DFT results

[PBEsol] RuMo3Si8 (Cmmm): cell volume per atom = 14.9 Å^3/atom
[MACE-MPA-0 (machine-learned potential)] Sc5PtSb3 (P63/mcm), -1.5% biaxial strain in the (0001) plane: cell volume per atom = 21.4 Å^3/atom
[rigid-ion Morse (force field)] Ba2TiSnO6 (Amm2) (remark: doubtful): cell volume per atom = 13.4 Å^3/atom
[PET-MAD-S 1.6 (machine-learned potential)] AgBaF3 (Pm-3m): cell volume per atom = 18.1 Å^3/atom
[SevenNet-l3i5+D3(BJ) (machine-learned potential)] ordered Cd0.5Zn0.5Se (P3m1): cell volume per atom = 25.7 Å^3/atom
[PET-OMat-S (machine-learned potential)] Fe5NiO8 (R-3m) (remark: not the ground state): cell volume per atom = 11.0 Å^3/atom
[PBE] WRhCd2 (Fm-3m): cell volume per atom = 17.4 Å^3/atom
[LDA] PbZnTe2 (P3m1): cell volume per atom = 30.1 Å^3/atom
[LDA] LiGaSSe (P3m1), -2% isotropic strain within the (0001) plane: cell volume per atom = 19.3 Å^3/atom
[PET-OMat-S (machine-learned potential)] K2TaNbO6 (R3m), +0.75% isotropic strain within the (0001) plane: cell volume per atom = 13.5 Å^3/atom
[rigid-ion Morse (force field)] 2H delafossite CuAlO2, -1.2% isotropic strain within the (0001) plane: cell volume per atom = 9.6 Å^3/atom [measured: unstrained CuAlO2 (P63/mmc): volume = 9.99 Å³/atom (diffraction)]
[r2SCAN+rVV10] brucite (H2MgO2): cell volume per atom = 7.8 Å^3/atom [measured: volume = 8.20 Å³/atom (diffraction)]
[PBE] B2AsSb (P-4m2): cell volume per atom = 16.0 Å^3/atom
[PBEsol] Pb2MgSSe2 (Immm), +3% biaxial strain in the (010) plane: cell volume per atom = 26.4 Å^3/atom
[SevenNet-l3i5 (machine-learned potential)] CaTi2O5 (Cmcm): cell volume per atom = 15.3 Å^3/atom
[LDA] MoSSe (P-6m2), -0.5% uniaxial strain along [11-20]: cell volume per atom = 18.2 Å^3/atom